First-principles data

Compound, Symmetry, System, expt., Method, Remark, Result
ZrTiSi2, Pmn21, -, -, rev-vdW-DF2, -, density of electronic states g(E) within roughly 0.2 eV on either side of the Fermi level 0.290 states/eV per atom
K2TaVO6, Amm2, -, -, DFT (PBEsol), -, density 5.484 g/cm3; mean NN distance 1.995 angstrom; cell length a 7.592 angstrom; b-axis lattice constant 5.655 angstrom; cell length c 5.728 angstrom; mean V-site bond distance (CN = 6) 1.970 angstrom
Ga₂YB₃N₆, P3m1, -, -, WC, -, average electron effective mass 1.82 m_0
ZnTa2O6, P42/mnm, -, -, DFT (PBEsol), -, hole effective mass mh* harmonically averaged over directions 1.807 m_0
gold gallium selenide AuGaSe₂, P3m1, -, -, DFT (LDA), -, density of electronic states g(E) within roughly 0.2 eV on either side of the Fermi level 0.388 states/eV per atom; mean magnitude of the group velocity on the Fermi surface 2.659 10⁵ m/s
hafnium molybdenum oxide HfMoO₅, Pmn2₁, at 4 GPa, -, revTPSS, -, calculated smallest direct gap 0.867 eV
NbVS₂Se₂, -, 2D sheet, -, DFT (PBEsol), -, density of electronic states g(E) within roughly 0.2 eV on either side of the Fermi level 0.622 states/eV per atom; near-EF spin polarization 6.38 %
VMoP2, P-6m2, -, -, MACE-MPA-0 (machine-learned potential), without LO-TO splitting, highest-frequency Γ mode without LO–TO splitting 394 cm-1
SnGeBi₄Se₈, -, "2D sheet, +1.2% biaxial strain in its plane", -, DFT (LDA), doubtful, work function 5.6 eV
Ge₂SSe, -, 2D sheet, -, DFT (PBE), doubtful, average electron effective mass 0.18 m_0
Pb₄Te₃Se, Pm-3m, -2% uniaxial strain along [110], -, DFT (PBEsol), -, strain energy 1.869 meV per atom; tension-positive uniaxial stress -0.950 GPa
TiW₃Co₈ intermetallic, P-4m2, -, -, DFT (PBE), "doubtful: the run may have ended in a false, metastable or unconverged electronic or spin state", density of electronic states g(E) within roughly 0.4 eV on either side of the Fermi level 1.553 states/eV per atom; maximum spin magnetic moment on a single atom 0.000 Bohr magnetons
manganese cobalt phosphide MnCoP, P-62m, -, -, SevenNet-l3i5 (machine-learned potential), -, single-crystal elastic constant C44 100.4 GPa
hafnium titanium sulfide Hf₃TiS₈, -, "2D sheet, -1% biaxial strain in its plane", -, HSE06+D3(BJ), -, ionization potential (IP) 6.6 eV
Sc₂SeTe₂, -, 2D sheet, -, hybrid DFT (HSE06), -, calculated smallest direct gap 2.030 eV
hafnium molybdenum titanium oxide HfMoTi₂O₈, Cmm2, -, -, DFT (PBE), -, density of electronic states g(E) within roughly 0.4 eV on either side of the Fermi level 0.295 states/eV per atom; near-EF spin polarization 73.83 %; maximum spin magnetic moment on a single atom 0.874 Bohr magnetons
cobalt nickel silicide Co₄NiSi₁₀, C2/m, +0.8% uniaxial strain along [001], -, DFT (PBE), -, density of electronic states g(E) within roughly 0.4 eV on either side of the Fermi level 0.290 states/eV per atom; strain energy 0.358 meV per atom; tension-positive uniaxial stress 1.090 GPa
hexagonal ZnTe, P6₃mc, -, -, DFT (PBE), -, lowest ω_opt(Γ) (< 0 if imaginary) 40.01 cm-1
Hf₃W₃Ga₂ intermetallic, R32, -, -, DFT (PBE), -, cell length a 7.425 angstrom; cell length c 8.974 angstrom; density 14.26 g/cm3; mean NN distance 2.676 angstrom; minimum first-shell distance around Ga 2.852 angstrom; longest Ga–neighbour distance in the first coordination sphere 3.021 angstrom
Ge₂BiSb₃Te₈, R3m, -1% biaxial strain in the (0001) plane, -, DFT (PBE), -, V/N 31 A^3/atom
Sr2CrN3, P-1, at 3 GPa, "Sr2CrN3 (P-1): a = 5.718, b = 5.954, c = 6.659 Å (single crystal, 173 K, single-crystal X-ray diffraction, on the paper's own axes)", DFT (r2SCAN), -, cell length a 5.637 angstrom; b-axis lattice constant 5.910 angstrom; cell length c 6.604 angstrom; density 4.900 g/cm3; mean NN distance 2.036 angstrom; minimum first-shell distance around N 1.709 angstrom
ZrGe2SiS8, C2/m, -, -, DFT (PBEsol), -, density of electronic states g(E) within roughly 0.4 eV on either side of the Fermi level 0.180 states/eV per atom
zirconium oxide ZrO₂, P4₂/nmc, -, volume 11.13 Å³/atom (diffraction), MACE-MPA-0 (machine-learned potential), -, V/N 12 A^3/atom
hexagonal-diamond Ge, P63/mmc, -, "Ge (Fd-3m): Young's modulus 138 GPa; Ge (diamond cubic, Fd-3m): shear modulus 52 GPa (300 K, square root of c44(c11-c12)/2 from single-crystal constants)", DFT (r2SCAN), -, shear modulus (VRH average) 54.15 GPa; modulus of elasticity (Hill average) 130.4 GPa; single-crystal elastic constant C11 153.3 GPa; single-crystal elastic constant C12 39.58 GPa; single-crystal elastic constant C13 24.95 GPa; single-crystal elastic constant C33 174.4 GPa
Sn₄SSeTe₂, Pmm2, -, -, revPBE, doubtful: it includes the strain energy of another functional's geometry, formation enthalpy -0.3 eV/atom
KLaTi2O6, I-42m, "+2% uniaxial strain along [001], other dimensions held", -, PET-OMat-S (machine-learned potential), -, strain energy 4.216 meV per atom; tension-positive uniaxial stress 5.407 GPa
palladium selenide PdSe, P6₃/mmc, -, -, DFT (r2SCAN), without LO-TO splitting, highest-frequency Γ mode without LO–TO splitting 177 cm-1
InGa3S4, P3m1, -, -, PET-OMat-S+D3(BJ) (machine-learned potential), -, bulk modulus 33 GPa
gallium aluminum tungsten oxide GaAlWO₆, P-42₁m, -, -, SevenNet-0+D3(BJ) (machine-learned potential), -, bulk modulus 206 GPa
indium telluride InTe, R3m, -, "InTe (I4/mcm): band gap 0.22 eV (polycrystal, optical absorption)", optB88-vdW, doubtful: the gap is so narrow that the bands may be crossed or inverted, calculated smallest direct gap 0.088 eV
Ge2As2S2Te3, Cm, on the lattice of Ge2Sb2S2Te3, -, DFT (r2SCAN), doubtful: the gap is so narrow that the bands may be inverted, average electron effective mass 0.29 m_0
PtAl₅ intermetallic, P4/mmm, on the lattice of NiAl5, -, DFT (LDA), -, density of electronic states g(E) within roughly 0.2 eV on either side of the Fermi level 0.380 states/eV per atom